At the HSE level, zinc-blende MgTe (+1% strain applied along the [001] axis) shows a calculated minimum direct band gap of 3.227 eV. Measurements on unstrained MgTe (F-43m) find a band gap of 3.6 eV. According to HSE, NaBa2SbO (#123) has a calculated minimum direct band gap of 0.393 eV. At the HISS level, YAlF6 (Fm-3m) (-1.5% biaxial strain in the (001) plane) shows a calculated minimum direct band gap of 10.76 eV, a ΔE vs. the undeformed cell of 6.369 meV per atom and a direction-averaged in-plane stress σip (positive for tension) of -4.505 GPa. At the GGA-PBEsol level, Li4Sr3SnPbN6 (#8) (lattice fixed to that of Li4Sr3SnGeN6) shows a calculated minimum direct band gap of 1.235 eV.